Calculated properties

* 4H-Ge in #194, +3% biaxial strain in the (0001) plane: GGA-PBEsol atomic volume 24 Å3/atom [expt.: unstrained Ge (Fd-3m): volume = 22.63 Å³/atom (298 K, diffraction)]
* TiSiC2 in R3m, +2% uniaxial strain along [0001], other dimensions held: GGA-PBE mean nearest-neighbour (NN) spacing 1.957 Å, minimum distance from Si to its nearest neighbors 1.937 Å, longest center-to-vertex distance in the Si coordination polyhedron 1.937 Å
* MoSiC2 in P63mc: GGA-PBE (remark: without LO-TO splitting) highest phonon wavenumber at q = 0 (without LO–TO splitting) 760 cm-1
* Ba2O6TaTi in #123: MACE-MPA-0 (machine-learned potential) (remark: without LO-TO splitting) highest phonon wavenumber at q = 0 (without LO–TO splitting) 485 cm-1
* AlAsSb2Te5 in #156: rev-vdW-DF2 E_form -0.1 eV atom⁻¹
* GeBiSb3Se7 in P3m1: r²SCAN electron effective mass 0.16 m_e
* Mo2WO9 in P-3m1: GGA-PBEsol a 5.369 Å, c-axis lattice parameter 6.574 Å, ρ 5.259 g/cm^3, mean nearest-neighbour (NN) spacing 1.896 Å
* h-BN, -1.5% biaxial strain in the (0001) plane: vdW-DF calculated bandgap 3.7 eV [expt.: unstrained BN (hexagonal, P63/mmc): band gap = 6.4 eV (approximate)]
* NbO4Ti in #65: SevenNet-l3i5 (machine-learned potential) atomic volume 11 Å3/atom
* Pb2TiMnO6 in P4/mmm, +2% biaxial strain in the (001) plane: MACE-MPA-0 (machine-learned potential) atomic volume 13 Å3/atom
* LiPSe2 in #9: GGA-PBE ρ 3.696 g/cm^3, mean nearest-neighbour (NN) spacing 2.399 Å, a 12.33 Å, unit cell dimension b 5.569 Å, c-axis lattice parameter 5.535 Å, angle between the a and c axes of the conventional cell 112.2 deg
* Li2CdPb in Fm-3m: MACE-MPA-0 (machine-learned potential) bulk modulus B0 27 GPa